First-principles data

[r²SCAN] Ga₂Li₂ScCa (space group P-3m1), on the lattice of CaScCu2Ga2: mean distance to the nearest neighbour = 2.662 Å, mean distance from the Li site to its 7 nearest neighbours = 2.692 Å
[PBEsol] AlLiSi (space group F-43m): volume = 17.1 Å³ per atom; vs measured: volume = 17.38 Å³/atom (diffraction)
[QSGW] HfAl₂ZnO₆ (space group R3): computed band gap = 7.45 eV
[PBEsol] K₃Fr₂I₂Br₃ (space group C2/m): bulk modulus = 11 GPa
[r2SCAN+D3(BJ)] HgK₂Te₂ (space group I4/mmm): electron effective mass = 0.36 electron masses
[HSE06] AuNbZr₂ (space group P4/mmm) (remark: doubtful: it includes the strain energy of another functional's geometry): formation energy = -0.26 eV per atom
[MACE-MPA-0 (machine-learned potential)] MnCu8 (space group I4/mmm), on the lattice of MnPt8 (remark: without LO-TO splitting): highest zone-center phonon = 139 cm⁻¹
[HSE06] Al₃Ga₂As₂Sb₃ (space group R3m), at 1.5 GPa (remark: without LO-TO splitting): highest zone-center phonon = 355 cm⁻¹
[r2SCAN+SOC] AuCsF₆ (space group R-3m), -0.5% biaxial strain in the (0001) plane: energy relative to the unstrained cell = 0.127 meV/atom, mean in-plane stress, positive in tension = -0.220 GPa
[r²SCAN] GaLaCO (space group R-3m): lowest optical phonon at the zone centre (negative if imaginary) = 77.81 cm⁻¹
[BLYP] VAuO₃ (space group R-3): hole mass (harmonic mean over directions) = 1.656 m_e, highest zone-centre vibration of the computed cell = 740.3 cm⁻¹
[HSE12] Al₃AgCo₂ (space group P4/mmm): computed band gap = 0.00 eV
[r2SCAN+D3(BJ)] Bi4Sb2S3 (space group P-3m1), +2.25% biaxial strain in the (0001) plane, other dimensions held: lowest optical phonon at the zone centre (negative if imaginary) = -78.23 cm⁻¹
[PET-OMat-S (machine-learned potential)] RhCaP (space group P-6m2): elastic constant C44 = 32.88 GPa, Poisson's ratio (Hill average) = 0.294, longitudinal speed of sound in a polycrystal = 5.604 km/s, transverse speed of sound in a polycrystal = 3.029 km/s, elastic Debye temperature = 372.3 K
[PBEsol] GaTlLi₂Te₄ (space group I-4), +2% uniaxial strain along [001], other dimensions held: energy relative to the unstrained cell = 1.490 meV/atom, uniaxial stress, positive in tension = 0.758 GPa
[HSE12s+SOC] Ni4AuGa3 (space group P4/mmm): computed band gap = 0.00 eV
[HISS] SnSiGe₃O₉ (space group C2) (remark: doubtful: the cell is unstable against strain in DFT): bulk modulus = 118 GPa
[PBEsol] Y₃In₂Sc₂N₇ (space group R3m) (remark: doubtful): mean electronic relative permittivity = 9.649, mean lattice thermal conductivity at 300 K = 7.886 W/(m K), lattice thermal conductivity across the c axis at 300 K = 8.871 W/(m K), lattice thermal conductivity along the c axis at 300 K = 5.917 W/(m K), mean lattice thermal conductivity at 300 K with a single isotope of each element = 7.889 W/(m K), long-wavelength refractive index (mean over directions) = 3.106
[PET-MAD-S 1.6 (machine-learned potential)] AlB2-type ZrB₂ (space group P6/mmm): volume = 10.3 Å³ per atom; vs measured: volume = 10.18 Å³/atom (diffraction)
[PBEsol] AlAuCs₂H₆ (space group Cm), on the lattice of Cs2AuGaH6: lowest optical phonon at the zone centre (negative if imaginary) = 33.53 cm⁻¹
[HSE06] AlGa₂B₂As₅ (space group Cm): volume = 18.8 Å³ per atom
[SevenNet-l3i5 (machine-learned potential)] PdRb₂F₃Br (space group Amm2): formation energy = -1.95 eV per atom
[vdW-DF2] VWTa₂P₄ (space group P-6m2): formation energy = -0.53 eV per atom
[vdW-DF2] CdZnMgSSe₂ (space group Cc): formation energy = -1.07 eV per atom
[LDA] Zn₂Si (space group Fm-3m), +2% biaxial strain in the (001) plane, other dimensions held: lowest optical phonon at the zone centre (negative if imaginary) = 124.5 cm⁻¹
[HSE06+D3] ZrTiBr8 (space group P2) (remark: without LO-TO splitting): highest zone-center phonon = 345 cm⁻¹
[WC] Co5Al3 (space group Im-3m) (remark: doubtful: it includes the strain energy of another functional's geometry): formation energy = -0.40 eV per atom
[PBEsol] ScGe₂SbS₅ (space group Cm) (remark: doubtful): mean electronic relative permittivity = 19.65, long-wavelength refractive index (mean over directions) = 4.433
[r²SCAN] BaSe₃ (space group Cmcm) (remark: without LO-TO splitting): highest zone-center phonon = 276 cm⁻¹
[PET-OMat-S (machine-learned potential)] OsMn₂Si (space group F-43m) (remark: not the ground state): shear modulus (Hill average) = 129.5 GPa, Young's modulus (Hill average) = 331.3 GPa, elastic constant C11 = 389.1 GPa, elastic constant C12 = 180.0 GPa, elastic constant C44 = 149.4 GPa, Poisson's ratio (Hill average) = 0.279
[r²SCAN] Ba2CdF6 (space group Immm) (remark: doubtful): hole mass (harmonic mean over directions) = 4.785 m_e
[SevenNet-0 (machine-learned potential)] GaSiO₃ (space group P-31m): bulk modulus = 116 GPa